Compound  Space group  System  Method  Calculated band-gap energy [eV]  experimental value
massicot (lead monoxide)  -  -  LDA  1.9  band gap 2.5 eV (orthorhombic beta)
ordered Sn₀.₇₅Si₀.₂₅O₂  P2/m, no. 10  -  r2SCAN  2.2  -
ordered In₀.₁₂₅Al₀.₈₇₅N  P3m1, no. 156  constrained to the GaAl₇N₈ lattice  PBEsol  1.5  -
Ca2LaCP  P4mm  +1.5% biaxial strain in the (001) plane  PBEsol  0.0  -